formula; space group; system; theory; remark; result; experimental value
Ba3Ca4O7; Immm; on the lattice of Ba3Sr4O7; HSE; -; calculated direct band gap 3.902 eV; -
monoclinic SnCaBa2Se4; No. 10; -; r²SCAN; -; "mean high-frequency relative permittivity 6.566; directionally averaged long-wavelength refractive index 2.562"; -
tetragonal CsLi2I3; No. 115; at a pressure of 4 GPa; DD-RSH-CAM+SOC; -; calculated direct band gap 5.769 eV; -
chalcopyrite CuBS2; -; -; evGW0@r²SCAN; -; calculated direct band gap 2.503 eV; optical gap 3.61 eV (at an unstated temperature, by diffuse reflectance, on a powder)
27R-SiC; -; uniaxial strain ε = -1% along [0001]; PET-OMat-S (machine-learned potential); -; mean atomic volume 10.4 Å³/atom; unstrained SiC (27-layer polytype, R3m): volume 10.34 Å³/atom (diffraction)
monoclinic AgCuBa2O3; No. 8; -; GGA-PBEsol; -; mean atomic volume 21.3 Å³/atom; -
Zr2TiNi; P4/mmm; -; GGA-PBEsol; without LO-TO splitting; highest phonon wavenumber at q = 0 (without LO–TO splitting) 250 cm⁻¹; -
orthorhombic Sn3S2Se; No. 63; fixed Pb3S2Se cell; r²SCAN; -; "average nearest-neighbor distance ⟨dNN⟩ 2.651 Å; ⟨d⟩ from the Sn site to its 6 NNs 3.032 Å"; -
hexagonal HfTe; No. 187; at a pressure of 2 GPa; HSE; -; calculated VBM–CBM gap 0.00 eV; -
hexagonal AlZnB4; No. 191; -; MACE-MPA-0 (machine-learned potential); -; formation energy 0.12 eV/atom; -
cubic ordered Cs0.5Na0.5TaO3; No. 225; -; HSE; -; "theoretical density 7.810 g/cm³; average nearest-neighbor distance ⟨dNN⟩ 2.180 Å; lattice parameter a 8.052 Å; ⟨d⟩ from the Cs site to its 12 NNs 2.847 Å"; -
Co3Al; Fm-3m; -; MACE-MPA-0 (machine-learned potential); without LO-TO splitting; highest phonon wavenumber at q = 0 (without LO–TO splitting) 313 cm⁻¹; -